Simulation summary

rock-salt SnSe (Fm-3m) / r2SCAN / lattice constant a 6.022 Å [observed: a = 5.99 Å (NaCl type, 298 K)]
α-germanium monoselenide / r²SCAN+rVV10 / lattice constant a 11.00 Å / lattice constant b 3.801 Å / lattice constant c 4.549 Å [observed: a = 10.84 Å (orthorhombic layered alpha phase, powder, Pnma setting, X-ray diffraction reference card, on the paper's own axes)]
trigonal CoCu (P3m1), Ni_Co defect (site 5 of 7), 14.3% Ni-doped / PBEsol / lattice constant a 2.474 Å / lattice constant c 28.70 Å / mean distance from the doped site to its 12 nearest neighbours 2.475 Å / change in volume per atom 0.030 %
Pd2AuSi4 (R-3m) / r2SCAN / lattice constant a 3.882 Å / lattice constant c 26.32 Å
tetragonal NbCo₄Al₅ (P4/mmm) / r2SCAN / lattice constant a 2.830 Å / lattice constant c 15.36 Å
monoclinic Pt₅PdSe₁₂ (C2/m), Br_Se defect (site 4 of 4), 1 of 24 replaced / r²SCAN+D3(BJ) / lattice constant a 6.417 Å / lattice constant b 11.13 Å / lattice constant c 11.20 Å / mean distance from the doped site to its 3 nearest neighbours 2.709 Å / change in volume per atom 0.483 %
trigonal NbWSi₃C₅ (P3m1), P_C defect (site 4 of 5), 1 of 20 replaced / r2SCAN / lattice constant a 3.141 Å / lattice constant c 13.79 Å / mean distance from the doped site to its 4 nearest neighbours 2.311 Å / change in volume per atom 1.819 %
monoclinic CuBi₃O₆ (P2/m) / HSE06 / lattice constant a 4.007 Å / lattice constant b 5.546 Å / lattice constant c 6.739 Å / density 8.921 g/cm³ / mean distance to the nearest neighbour 2.050 Å / β of the conventional cell 102.1 °
tetragonal YRu₂Ga₂B (P4/mmm), Mn_Ru defect, 1 of 8 replaced / r2SCAN / lattice constant a 4.141 Å / lattice constant c 5.396 Å / mean distance from the doped site to its 2 nearest neighbours 2.005 Å / change in volume per atom -1.095 %
HfSe (I41md), Pb substituting for Hf, 1 in 18 / r2SCAN / lattice constant a 3.591 Å / lattice constant c 12.30 Å / mean distance from the doped site to its 6 nearest neighbours 2.897 Å / change in volume per atom 2.433 %
orthorhombic La₂NiS (Cmcm) / PBEsol / lattice constant a 3.979 Å / lattice constant b 23.20 Å / lattice constant c 4.117 Å / density 6.440 g/cm³ / mean distance to the nearest neighbour 2.794 Å / shortest distance between two atoms 2.552 Å
trigonal WVS₃Se (P3m1) / r²SCAN+D3(BJ) / lattice constant a 3.203 Å / lattice constant c 24.73 Å
InSnGaF6 (P3), Pb substituting for In, 25% Pb / rVV10 / lattice constant a 5.813 Å / mean distance from the doped site to its 6 nearest neighbours 2.631 Å / change in volume per atom -2.881 %
trigonal Ta₃Nb₂C₂N₃ (P3m1) / r2SCAN / lattice constant a 2.985 Å / lattice constant c 14.33 Å
HfTi2SiO8 (Imm2) / r2SCAN / lattice constant a 6.419 Å / lattice constant b 6.461 Å / lattice constant c 5.935 Å
tetragonal Ca₆Sn₂NF (I4/mmm), Sb_Sn defect, 1 of 6 replaced / r2SCAN / lattice constant a 6.902 Å / lattice constant c 9.791 Å / mean distance from the doped site to its 12 nearest neighbours 3.482 Å / change in volume per atom -0.312 %
HfTaC2 (P3m1), Mn substituting for Hf (site 1 of 3), 1 in 9 / r2SCAN (remark: doubtful: the run may have ended in a false, metastable or unconverged electronic or spin state) / lattice constant a 3.196 Å / lattice constant c 15.69 Å / mean distance from the doped site to its 6 nearest neighbours 2.248 Å / change in volume per atom -1.442 %
monoclinic Y₂Cr₂C₃ (C2/m), P_C defect (3-fold site), 1 of 12 replaced / r2SCAN / lattice constant a 10.38 Å / lattice constant b 3.444 Å / lattice constant c 5.631 Å / mean distance from the doped site to its 3 nearest neighbours 2.213 Å / change in volume per atom 3.314 %
monoclinic CsKMgPb (Pm), Ga_Pb defect, 1 of 12 replaced / r2SCAN / lattice constant a 7.354 Å / lattice constant b 6.787 Å / lattice constant c 7.404 Å / mean distance from the doped site to its 2 nearest neighbours 2.713 Å / change in volume per atom -0.543 %
trigonal Sc₃Pd₂Al₃Si (P31m), Ag_Pd defect, 1 of 12 replaced / r2SCAN / lattice constant a 7.109 Å / lattice constant c 3.617 Å / mean distance from the doped site to its 9 nearest neighbours 2.832 Å / change in volume per atom 0.368 %
rhombohedral Mg₃ZrCu₄ (R3̄m) / r2SCAN / lattice constant a 4.454 Å / lattice constant c 22.00 Å
monoclinic HfZr₃Ta₂N₆ (Cm), O_N defect (next to 2 Hf, 2 Ta and 2 Zr), 1 of 18 replaced / r2SCAN / lattice constant a 12.30 Å / lattice constant b 3.090 Å / lattice constant c 7.699 Å / mean distance from the doped site to its 6 nearest neighbours 2.297 Å / change in volume per atom 0.140 %
SrCaSi (P-62m) / r2SCAN / lattice constant a 8.067 Å / lattice constant c 4.859 Å / density 2.834 g/cm³ / mean distance to the nearest neighbour 3.172 Å / mean distance from Si to its 9 nearest neighbours 3.285 Å
triclinic BaMnP₂O₇ (P1̄) / HSE06 / lattice constant a 5.463 Å / lattice constant b 7.374 Å / lattice constant c 7.624 Å
tetragonal RbGdTe₄ (P4/nbm) / PBEsol / lattice constant a 6.753 Å / lattice constant c 9.097 Å [observed: a = 6.859, c = 9.001 Å (diffraction)]
hexagonal TaSe₂ (tantalum(IV) selenide) (P6̄m2) / r²SCAN+D3(BJ) / lattice constant a 3.449 Å / lattice constant c 25.65 Å / density 8.521 g/cm³ / mean distance to the nearest neighbour 2.591 Å / mean spacing of the layers 6.412 Å [observed: a = 3.43, c = 25.55 Å (4H(a)), density 8.665 g/cm³ (4Ha)]
La2Pd4ZnAl3 (C222), Ba substituting for La, 1 in 8 / r2SCAN / lattice constant a 6.134 Å / lattice constant b 6.434 Å / lattice constant c 10.07 Å / mean distance from the doped site to its 18 nearest neighbours 3.449 Å / change in volume per atom 0.959 %
cubic Mn₇Fe₉ (Pm3̄m), Re_Mn defect (site 3 of 3), 1 of 14 replaced / PBEsol / lattice constant a 5.576 Å / mean distance from the doped site to its 8 nearest neighbours 2.454 Å / change in volume per atom 1.461 %
cubic ZrPtZn₂ (F4̄3m) / r2SCAN / lattice constant a 6.368 Å / density 10.73 g/cm³ / mean distance to the nearest neighbour 2.757 Å / shortest distance between two atoms 2.757 Å
trigonal Hf₂C (P3̄m1) / PBEsol / lattice constant a 3.251 Å / lattice constant c 5.268 Å / density 12.71 g/cm³ / mean distance to the nearest neighbour 2.257 Å / mean distance from Hf to its 3 nearest neighbours 2.257 Å
trigonal VMo₃Ga₂C₂ (P3m1) / r2SCAN / lattice constant a 3.017 Å / lattice constant c 13.04 Å / density 8.114 g/cm³ / mean distance to the nearest neighbour 2.242 Å / shortest distance between two atoms 2.026 Å
tetragonal CaSi₃ (I4/mmm), Ti_Ca defect (17-fold site), 1 of 16 replaced / r2SCAN / lattice constant a 7.171 Å / lattice constant c 11.33 Å / mean distance from the doped site to its 17 nearest neighbours 3.300 Å / change in volume per atom -1.757 %